crystal  symmetry  system  theory  remark  result  measured
Mg4Ag3In  P4/mmm  -  PET-OMAD-S (machine-learned potential)  -  elastic constant C44 46.26 GPa; Poisson's ratio (Hill average) 0.354; longitudinal speed of sound in a polycrystal 3.819 km/s; transverse speed of sound in a polycrystal 1.815 km/s; elastic Debye temperature 229.1 K  -
CsCuF5  Immm  -  PBEsol  without LO-TO splitting  highest zone-center phonon 639 cm-1  -
ordered In0.6Ga0.4P0.6As0.4  R3m  -  MACE-MPA-0 (machine-learned potential)  -  formation energy -0.3 eV/atom  -
Ca3In2Al  Cmmm  -  r2SCAN  -  calculated band gap 0.0 eV  -
Zr3Ru2NbN6  P3m1  -  PBEsol  without LO-TO splitting  highest zone-center phonon 621 cm-1  -
Mg3Pt6Co2Ni  C2/m  -  HSE06  doubtful: the cell isn't fully relaxed  volume 15 Å³/atom  -
ZrTiO4  C2  -1.5% biaxial strain in the (001) plane  evGW0@PBEsol  -  calculated band gap 4.9 eV  unstrained ZrTiO4 (alloy, Pbcn): band gap 3.65 eV (diffuse reflectance at room temperature)
NiWF6  R-3  -  PBEsol  -  shear modulus (Hill average) 20.58 GPa; Young's modulus (Hill average) 49.96 GPa; elastic constant C11 46.54 GPa; elastic constant C12 4.95 GPa; elastic constant C13 27.54 GPa; elastic constant C33 79.62 GPa  -